- Pb2O3 (P21/c), +1% uniaxial strain along [100]: PBEsol average volume per atom 15.5 Å³/atom [observed: unstrained Pb2O3 (P21/c): volume 15.28 Å³/atom (diffraction)]